Simulation summary

Task: estimate the PET-MAD (a learned potential that was trained on r2SCAN), at its own relaxed structure and not DFT's result for beta-Na2S2.
Answer: formation energy -1.01 eV per atom
Measurements on Na2S2 (P63/mmc) find a formation enthalpy of -398 kJ/mol (powder, 298.15 K, experimental value quoted from the National Bureau of Standards tables).

Task: estimate the DD-r2SCANH with spin-orbit coupling result for orthorhombic Ag2PdO2 (Immm, No. 71) (structure from r2SCAN relaxation).
Answer: computed band-gap energy 0.96 eV